Hf substituting for Y in YPdGe2 [P21/m] (1 in 8) was studied in DFT (r2SCAN), where its a-axis length equals 3.950 Å, its length of lattice vector b equals 4.224 Å, its lattice constant c equals 9.363 Å, its average distance from the dopant site to its 14 nearest neighbors equals 3.223 Å and its ΔV/V (per-atom volumes) equals -1.521 %.

As measured, GdFe5 (P6/mmm) has a = 4.92, c = 4.11 Å (diffraction). intermetallic GdFe₅ [P6/mmm, No. 191] was studied in DFT (PBEsol), where its a-axis length equals 4.912 Å and its lattice constant c equals 3.886 Å.

A Fe dopant on a Cu site (Fe_Cu) (site 3 of 3) in intermetallic Co₄Ag₅Cu₃ [P3m1, No. 156] (11.1% Fe doping) was studied in DFT (r2SCAN), where its a-axis length equals 2.704 Å, its lattice constant c equals 26.28 Å, its average distance from the dopant site to its 12 nearest neighbors equals 2.678 Å and its ΔV/V (per-atom volumes) equals -0.047 %.

An In dopant on a Zn site (In_Zn) (site 1 of 3) in Ca₂PdZn₄Si₃ (calcium palladium zinc silicide) [P4̄m2, No. 115] (substitution level 1/12) was studied in DFT (r2SCAN), where its a-axis length equals 4.117 Å, its lattice constant c equals 10.71 Å, its average distance from the dopant site to its 4 nearest neighbors equals 2.640 Å and its ΔV/V (per-atom volumes) equals 2.376 %.

Within DFT (r2SCAN), intermetallic TiNi₃ [C2/m, No. 12] is found to have an a-axis length of 8.750 Å, a length of lattice vector b of 5.053 Å and a lattice constant c of 6.836 Å.

Within r2SCAN+D3(BJ), a Cd dopant on a Ga site (Cd_Ga) (site 1 of 4) in Ga₄In₄SSe₇ [Cm, No. 8] (substitution level 1/8) is found to have an a-axis length of 32.94 Å, a length of lattice vector b of 3.905 Å, a lattice constant c of 6.784 Å, an average distance from the dopant site to its 4 nearest neighbors of 2.647 Å and a ΔV/V (per-atom volumes) of 0.124 %.

Within DFT (r2SCAN), a Bi dopant on a Se site (Bi_Se) (site 3 of 4) in Cd₅MgSe₄Te₂ [P3m1, No. 156] (substitution level 1/12) is found to have an a-axis length of 4.429 Å, a lattice constant c of 21.90 Å, an average distance from the dopant site to its 4 nearest neighbors of 2.854 Å and a ΔV/V (per-atom volumes) of 1.543 %.

RuRhCoAl3 [P4mm] was studied in DFT (r2SCAN), where its a-axis length equals 2.939 Å and its lattice constant c equals 8.769 Å.

AsCoO₆Sr [P312, No. 149] was studied in hybrid DFT (HSE06), where its a-axis length equals 4.857 Å, its lattice constant c equals 5.411 Å, its density equals 4.769 g/cc, its average nearest-neighbor distance equals 1.897 Å and its closest atom–atom distance equals 1.817 Å.

intermetallic NiAg₄Al₅ [Pm, No. 6] was studied in DFT (PBEsol), where its a-axis length equals 2.899 Å, its length of lattice vector b equals 4.204 Å and its lattice constant c equals 12.68 Å.

Cr substituting for Cd in stannite Cu2CdGeSe4 [I-42m] (1 in 4) was studied in DFT (r2SCAN), where its a-axis length equals 5.780 Å, its lattice constant c equals 10.94 Å, its average distance from the dopant site to its 4 nearest neighbors equals 2.535 Å and its ΔV/V (per-atom volumes) equals -1.036 %.

Hg substituting for Ga (site 4 of 6) in Ga6Se5S [P3m1] (1 in 24) was studied in r2SCAN+D3(BJ), where its a-axis length equals 3.749 Å, its lattice constant c equals 23.67 Å, its average distance from the dopant site to its 4 nearest neighbors equals 2.554 Å and its ΔV/V (per-atom volumes) equals -0.022 %.

intermetallic La₃Cu₂Zn [P4/mmm, No. 123] was studied in DFT (r2SCAN), where its a-axis length equals 3.684 Å, its lattice constant c equals 11.05 Å, its density equals 6.745 g/cc, its average nearest-neighbor distance equals 3.176 Å and its closest atom–atom distance equals 3.161 Å.

A Gd dopant on a Ti site (Gd_Ti) in O₂Ti-II (substitution level 1/8) was studied in DFT (PBEsol), where its a-axis length equals 4.639 Å, its length of lattice vector b equals 5.551 Å, its lattice constant c equals 4.976 Å, its average distance from the dopant site to its 6 nearest neighbors equals 2.226 Å and its ΔV/V (per-atom volumes) equals 5.300 %.

Within DFT (r2SCAN), a Te dopant on a P site (Te_P) in rock-salt PSc (substitution level 1/27) is found to have an a-axis length of 5.340 Å, an average distance from the dopant site to its 6 nearest neighbors of 2.831 Å and a ΔV/V (per-atom volumes) of 1.265 %.

H substituting for N in MoN [P63/mmc] (1 in 16) was studied in DFT (r2SCAN), where its a-axis length equals 2.850 Å, its lattice constant c equals 11.37 Å, its average distance from the dopant site to its 6 nearest neighbors equals 2.156 Å and its ΔV/V (per-atom volumes) equals -0.342 %.

Within DFT (r2SCAN), intermetallic La₄RhGa₃ [Pmm2, No. 25] is found to have an a-axis length of 4.316 Å, a length of lattice vector b of 4.536 Å and a lattice constant c of 10.92 Å.

In the lab, Fe2NiGa (F-43m) shows a = 5.796 Å (polycrystal, 298 K, X-ray diffraction). Fe2NiGa [F-43m] was studied in DFT (r2SCAN), where its a-axis length equals 5.721 Å, its density equals 8.519 g/cc, its average nearest-neighbor distance equals 2.477 Å and its closest atom–atom distance equals 2.477 Å.

Within DFT (r2SCAN), an Au dopant on a Fe site (Au_Fe) in tetragonal BFe₂ [I4/mcm, No. 140] (substitution level 1/16) is found to have an a-axis length of 5.142 Å, a lattice constant c of 4.285 Å, an average distance from the dopant site to its 15 nearest neighbors of 2.591 Å and a ΔV/V (per-atom volumes) of 3.263 %.

Within DFT (r2SCAN), a Pb dopant on an Al site (Pb_Al) in AlCu₄GaScTi [P4/mmm, No. 123] (substitution level 1/4) is found to have an a-axis length of 4.290 Å, a lattice constant c of 6.167 Å, an average distance from the dopant site to its 8 nearest neighbors of 2.726 Å and a ΔV/V (per-atom volumes) of 2.163 %.

As measured, TiSnSb (Fddd) has a = 5.489, b = 9.845, c = 19.151 Å (diffraction, on the paper's own axes). Within DFT (r2SCAN), TiSnSb [Fddd] is found to have an a-axis length of 5.481 Å, a length of lattice vector b of 9.800 Å, a lattice constant c of 19.49 Å, a density of 7.316 g/cc, an average nearest-neighbor distance of 2.867 Å and a closest atom–atom distance of 2.808 Å.

Within DFT (r2SCAN), intermetallic MgScRhPd [F4̄3m, No. 216] is found to have an a-axis length of 6.365 Å, a density of 7.175 g/cc, an average nearest-neighbor distance of 2.756 Å and a closest atom–atom distance of 2.756 Å.

Within DFT (PBEsol), LiFe₃C (lithium iron carbide) [Pm3̄m, No. 221] is found to have an a-axis length of 3.733 Å, a density of 5.951 g/cc, an average nearest-neighbor distance of 2.021 Å and a mean Li–neighbor distance (12 nearest neighbors) of 2.640 Å.

FePtPd2Ni12 [Pmm2] was studied in DFT (r2SCAN), where its a-axis length equals 4.137 Å, its length of lattice vector b equals 5.098 Å and its lattice constant c equals 8.776 Å.